## strontium orthogermanate (space group No. 33), Be_i defect
r2SCAN meta-GGA results
volume that one added Be atom takes up: 20.9 Å³
change of the cell's net moment with one Be atom added: 0.00 μB

## Zr5BSb3 (space group No. 193)
r2SCAN meta-GGA results
bulk modulus: 125 GPa

## VNi5Cu2 (116) surface (space group No. 139), non-spin-polarized
RPBE results
surface energy: 1.78 J/m2

## BeGeAsP (space group No. 9), Ni_Ge defect
the study of a defect (r²SCAN, against HSE06's band edges) results
defect's formation energy in mid-gap, under the growth that favours it: 1.64 eV

## GeSiTe3 (space group No. 162)
HSE06 hybrid DFT results
theoretical band gap: 0.00 eV

## ThHf4C5 (space group R-3m)
r2SCAN meta-GGA results
shear modulus: 154 GPa
Young's modulus: 373 GPa

## Rh4B (001) surface (space group No. 127)
r2SCAN meta-GGA results
surface energy: 1.43 J/m2

## Ta2CSe2 (space group No. 156)
vdW-DF-cx results
magnetic moment: 0.00 μB/atom

## Ni5GeO4(BO3)2 (space group Pnma)
r²SCAN+U results
volume: 9.2 Å³/atom

## Co20Al3B6 (111) surface (space group No. 225)
r2SCAN meta-GGA results
adsorption energy of H by r2SCAN: -0.54 eV
adsorption energy of CH3 by r2SCAN: 0.39 eV
adsorption energy of H less that of CH3 by r2SCAN: -0.93 eV

## CsAgTe3 (space group No. 15)
r2SCAN meta-GGA results
density: 5.24 g/cm³
energy above competing phases: 28 meV/atom
cohesive energy: 2.56 eV/atom

## rubidium tetrafluoridobromate(III) (space group No. 140)
r²SCAN+U results
magnetic moment: 0.00 μB/atom

## CuNbO3 (space group No. 12)
HSE06 hybrid DFT results
theoretical least direct gap: 2.43 eV
theoretical band gap with spin-orbit coupling: 2.36 eV
density: 4.83 g/cm³
energy above competing phases: 12 meV/atom
experiment: smallest direct gap 2.09 eV (powder, diffuse reflectance), band gap 1.89 eV (powder, diffuse reflectance)

## HfCoSn (space group No. 216), non-spin-polarized
r2SCAN meta-GGA results
formation energy: -0.32 eV/atom

## Ca3TeO6 (space group P21/c)
HSEsol results
theoretical least direct gap: 5.98 eV
theoretical band gap with spin-orbit coupling: 5.68 eV
density: 4.52 g/cm³
energy above competing phases: 7 meV/atom

## Hg2Cd3SeS4 (space group I-4m2), Sb on S's site
the study of a defect (r²SCAN+rVV10, along one configuration coordinate) results
width of the defect's emission band at half its height, at 300 K: 0.23 eV
defect's Huang-Rhys factor: 9.9